Compound  Symmetry  Case  Functional  Remark  Result  experiment
Al4Si3GeO14  R-3m  -  HSE06  -  D_calc 4.298 g/cm3; mean NN distance 1.827 Å; lattice parameter along the a axis 6.214 Å; lattice parameter c 16.94 Å; average distance from the Al site to the atoms in its nearest-neighbour shell 2.183 Å  -
Nb8Au  I4/mmm, no. 139  biaxial ε_∥ = +2%, (001) plane  PBEsol  -  volume per atom 17.8 Å^3/atom  -
In2Al4N3Sb3  P3m1  -  r2SCAN  -  formation enthalpy -0.28 eV per atom  -
Co3Pt2  P-3m1, no. 164  +1.5% biaxial strain in (0001), no Poisson relaxation  PBEsol+SOC  -  DOS within ~0.2 eV of E_F 1.026 states/eV per atom; largest on-site spin moment 1.837 μB; maximum absolute m_orb over all atomic sites 0.105 μB  -
InGa2Al3Sb6  R3, no. 146  -  PBEsol+D3  -  calculated min. direct gap 0.239 eV  -
α-TeO2  P41212  -2% uniaxial strain along [001]  DD-r2SCANH  -  calculated E_gap 4.62 eV  unstrained TeO2 (α, P41212): optical gap = 3.75 eV
Pd4In3  R-3  -  r2SCAN+SOC  -  DOS within ~0.4 eV of E_F 0.348 states/eV per atom  -
In3Ga3NP4As  P1, no. 1  +1.5% biaxial strain in (010), no Poisson relaxation  r2SCAN  -  calculated min. direct gap 0.486 eV  -
C7H6IN3O4S2  P1, no. 1  -  r2SCAN+D3(BJ)  doubtful  CBM effective mass 4.46 mₑ  -
V2PtPdGa2  P-6m2, no. 187  -  SevenNet-l3i5 (machine-learned potential)  not the ground state; without LO-TO splitting  ω_max(Γ) 227 1/cm  -
Cs2ThCl6  Fm-3m, no. 225  -  MACE-MPA-0 (machine-learned potential)  -  volume per atom 38.8 Å^3/atom  Cs2ThCl6 (P-3m1): volume = 33.68 Å³/atom (diffraction)
Mg4HgS4Te  Cm, no. 8  -  MACE-MPA-0 (machine-learned potential)  -  volume per atom 25.8 Å^3/atom  -
ludlockite PbFe4As10O22  -  biaxial ε_∥ = -1%, (001) plane  HISS  not the ground state  calculated E_gap 3.23 eV  -
In3SnBi  P21/m, no. 11  -  r2SCAN  -  lowest zone-center optical phonon frequency (negative if imaginary) 11.77 1/cm  -
LiBa4Bi3O12  Im-3m  +2% uniaxial strain along [111]  MACE-MPA-0 (machine-learned potential)  -  volume per atom 16.2 Å^3/atom  -
Cd5Hg3S8  P3m1, no. 156  biaxial ε_∥ = -0.8%, (11-20) plane  r2SCAN  -  lattice parameter along the a axis 4.166 Å; lattice parameter c 26.98 Å; D_calc 5.766 g/cm3; mean NN distance 2.548 Å; d_min(Hg–first shell) 2.558 Å; first-shell Hg bond distance (max.) 2.572 Å  -
In2AsP  Cm  -  PET-OMat-S (machine-learned potential)  -  configurational energy (Cm ordering taken as zero) 1.306 meV atom⁻¹  -
Sc2CoGa  P4/mmm, no. 123  -  MS-B86bl  -  volume per atom 17.6 Å^3/atom  -
Ta4V6GeSi  P-3m1, no. 164  biaxial ε_∥ = +2%, (0001) plane  SCAN  -  calculated E_gap 0.00 eV  -
Hf2ScN  R3m  -  PET-OMAD-S (machine-learned potential)  -  bulk modulus K 114 GPa  -
Ag2ScAlSTe3  P1, no. 1  at the lattice parameters of Ag2AlGaSTe3  HSE06  doubtful  CBM effective mass 0.44 mₑ  -
Co5Si  Cmmm, no. 65  ferromagnetic (100) planes stacked antiferromagnetically  PBEsol  -  net magnetic moment μ 0.00 μB/atom  -
γ-TaNO  -  -  HSE06  -  calculated min. direct gap 3.620 eV  smallest direct gap = 2.59 eV (powder, optical)
GdCuAl4Ge2  R-3m, no. 166  -  PET-OMat-S (machine-learned potential)  -  volume per atom 19.3 Å^3/atom  -